Simulation summary

ordered MoS1.75Se0.25 (P3m1, #156), -0.5% biaxial strain parallel to (0001)
functional: GFN1-xTB (tight binding)
remark: doubtful: it relaxed to a cell whose proportions differ from the given one's by over 8%
calculated minimum direct band gap: 0.792 eV

TiSnO4 (Pnc2, #30), uniaxial strain ε = -0.8% along [010]
functional: DFT-PBEsol
conduction-band effective mass: 0.99 m₀

L12 NbZn3
functional: DFT-r2SCAN
average volume per atom: 14.9 Å³ per atom
expt.: volume 15.22 Å³/atom (diffraction)

RuNiSi4 (R-3m, #166), pressure: 6 GPa
functional: PET-OMat-S (machine-learned potential)
average volume per atom: 13.8 Å³ per atom